Simulation summary

- Pt3Al (space group No. 221), +3% strain along [110], no Poisson relaxation: revPBE density of electronic states g(E) within roughly 0.2 eV on either side of the Fermi level 0.684 states/eV per atom, mean Fermi velocity ⟨v_F⟩ 3.787 10⁵ m/s
- Li5PS4Cl2 (space group No. 38), under uniaxial strain of +0.75% in the [010] direction: GW (G0W0@PBE) calculated direct band gap 4.781 eV
- Ni3Cu3Sn2 (space group No. 38), (001) in-plane biaxial strain of -0.75%: MACE-MPA-0 (machine-learned potential) energy relative to the unstrained structure 0.935 meV per atom, mean in-plane stress σ_∥ (positive = tensile) -1.475 GPa
- LiHgAs3O6 (space group R3): MACE-MPA-0 (machine-learned potential) heat of formation -1.21 eV/atom
- TiAsCl (space group No. 156), (0001) biaxial strain, ε_∥ = +1%, ε_⊥ = 0: PBEsol0 calculated energy gap 1.98 eV
- CeO2 (space group No. 141): MACE-MPA-0 (machine-learned potential) volume per atom 18.3 Å³/atom [experiment: CeO2 (Fm-3m): volume = 13.18 Å³/atom (298 K, diffraction)]
- CdZnS2 (space group P-4m2), on the lattice of CdZnSe2: PBE+D4 calculated energy gap 0.97 eV
- A15 Cr3Si: r2SCAN (remark: without LO-TO splitting) ω_max(Γ) 430 cm-1
- Li2ZrTeO6 (space group R3): TPSS (remark: doubtful: it includes the strain energy of another functional's geometry) heat of formation -2.16 eV/atom
- Sc2SnO5 (space group No. 62): SevenNet-l3i5 (machine-learned potential) heat of formation -2.66 eV/atom
- PtZn3SiS2 (space group No. 166): PBEsol heat of formation 0.12 eV/atom
- HfSSe (space group No. 156), strained +4.5% in shear between [0001] and [1-100]: HSE06@PBE calculated direct band gap 2.500 eV